At the PBE level, cubic ferrosoferric oxide (uniaxial strain ∥ [111]: +1.2%) (remark: not the ground state) shows a density of states N(E) averaged over approximately EF ± 0.4 eV of 0.956 states/eV per atom, a spin polarisation near the Fermi level of -32.50 %, a maximum site-projected spin moment of 3.886 μ_B, an E_strain of 0.692 meV atom⁻¹ and a uniaxial stress (tension positive) of 1.977 GPa. When unstrained Fe3O4 (Fd-3m) is measured, the ordered moment is 3.7 μB (powder, for Fe, 298 K, B (octahedral) site, room temperature uncertain). At the LDA level, ScN (P63/mmc) shows an a-axis lattice constant of 3.667 Å, a unit-cell parameter c of 4.423 Å, a ρ of 3.801 g/cc, an average distance from each atom to its closest neighbor of 2.117 Å, a distance from nitrogen to the closest atom in its first coordination shell of 2.117 Å and a distance from N to its farthest first-shell neighbor of 2.211 Å. Experiment gives ScN (Fm-3m) a density of 4.2 g/cm³. According to PW91, t-hafnium dioxide (-2% biaxial strain parallel to (001)) has a mean atomic volume of 10.9 Å³/atom. In experiments on unstrained HfO2 (P21/c), the volume is 11.53 Å³/atom (diffraction). According to PBEsol, GaAlNP (P3m1) (-3% biaxial strain in the (10-10) plane) has an E_strain of 19.24 meV atom⁻¹ and an avg. in-plane stress (+ = tension) of -6.909 GPa. According to r2SCAN0, 3R-molybdenum diselenide (-1.5% biaxial strain parallel to (0001)) has a calculated minimum direct band gap of 2.934 eV. Experimentally, unstrained MoSe2 (P63/mmc) has a smallest direct gap of 1.57 eV (300 K, A exciton transition energy, exciton binding not added). According to RPBE, Hf2GeSiO8 (I-4, no. 82) has a calculated minimum direct band gap of 4.699 eV. At the PBE level, Pd4Ni3 (R-3m, no. 166) (ferromagnetic) shows a density of states N(E) averaged over approximately EF ± 0.4 eV of 1.419 states/eV per atom, a spin polarisation near the Fermi level of -54.10 % and a maximum site-projected spin moment of 0.912 μ_B. At the SevenNet-l3i5 (machine-learned potential) level, Ga3AlPSb3 (P3m1, no. 156) shows a ΔHf of -0.16 eV/atom. According to PBEsol, CoNi3 (I4/mmm) (+3% uniaxial strain along [001], other dimensions held) has a net magnetic moment μ of 0.90 μB/atom. Experimentally, unstrained CoNi3 (alloy, Fm-3m) has a saturation moment per atom of 0.9625 μB (magnetic induction). According to PET-MAD-S 1.6 (machine-learned potential), B1 sodium fluoride (remark: without LO-TO splitting) has a highest Γ-point phonon frequency of 268 cm^-1. In the lab, it shows a highest zone-centre phonon of 250.5 cm⁻¹. According to Tersoff (force field), Ge3Si (P3m1, no. 156) (-1.2% biaxial strain parallel to (0001)) has a lowest ω_opt(Γ) (< 0 if imaginary) of 81.69 cm^-1. According to r2SCAN, epsilon-tantalum mononitride (P-62m, no. 189) (+0.75% biaxial strain parallel to (10-10)) has a unit-cell parameter c of 2.935 Å, a ρ of 14.04 g/cc, an average distance from each atom to its closest neighbor of 2.087 Å, a distance from tantalum to the closest atom in its first coordination shell of 2.042 Å, a distance from Ta to its farthest first-shell neighbor of 2.181 Å and a strain perpendicular to the (10-10) plane of -0.505 %. In the lab, unstrained TaN (ε, hexagonal, P-62m) shows a = 5.191, c = 2.906 Å and a density of 13800 kg/m³, or 13.8 g/cm³. According to LDA, chalcopyrite cadmium tin phosphide (at the lattice parameters of CdSnAs2) (remark: doubtful) has a Voigt–Reuss–Hill shear modulus of 30.05 GPa, a VRH-averaged elastic modulus E of 71.59 GPa, a C11 of 67.39 GPa, a C12 of 23.27 GPa, a C13 of 24.78 GPa and a C33 of 67.48 GPa. According to PBE, In2NP (R3m, no. 160) has a ρ of 5.428 g/cc, an average distance from each atom to its closest neighbor of 2.296 Å, an a-axis lattice constant of 3.878 Å, a unit-cell parameter c of 19.36 Å and a P-site bond length averaged over the 4 nearest neighbours of 2.508 Å. According to LDA, HfNiSi2 (Pmm2, no. 25) has a density of states N(E) averaged over approximately EF ± 0.4 eV of 0.411 states/eV per atom. According to r2SCAN+D3(BJ), InGaSSe (R3m, no. 160) (uniaxial strain ∥ [11-20]: -3%) has an electron effective mass of 0.16 mₑ.